DFT results

BaFeF4 [Cmc21]
functional: revPBE+D3
average volume per atom: 16 Å³ per atom
measured: volume = 15.33 Å³/atom (diffraction)

BaMn2Sb2 [I4/mmm]
functional: vdW-DF3-opt2
lattice parameter a: 4.326 angstrom
cell length c: 13.917 angstrom
measured: a = 4.39, c = 14.28 Å (single crystal, 6 K, single-crystal neutron diffraction)

YFe3 [R-3m]
functional: BLYP
net magnetic moment μ: 1.4 μB per atom
measured: net moment = 1.22 μB/atom (at a low temperature)

wolframite-type FeWO4
functional: MS2
net magnetic moment μ: 0.0 μB per atom

Pb3Bi(PO4)3 [Cc]
functional: rev-vdW-DF2
lattice parameter a: 10.440 angstrom
length of lattice vector b: 14.731 angstrom
cell length c: 9.033 angstrom
unit-cell angle β: 125.21 °

rutile NiF2
functional: PBE
average volume per atom: 11 Å³ per atom
measured: volume = 11.11 Å³/atom (diffraction)

perovskite TbMnO3
functional: LDA
remark: in its own antiferromagnetic order; 4f moments left out
net magnetic moment μ: 0.0 μB per atom

C15 CaAl2
functional: HSE06
average volume per atom: 21 Å³ per atom
measured: volume = 21.49 Å³/atom (diffraction)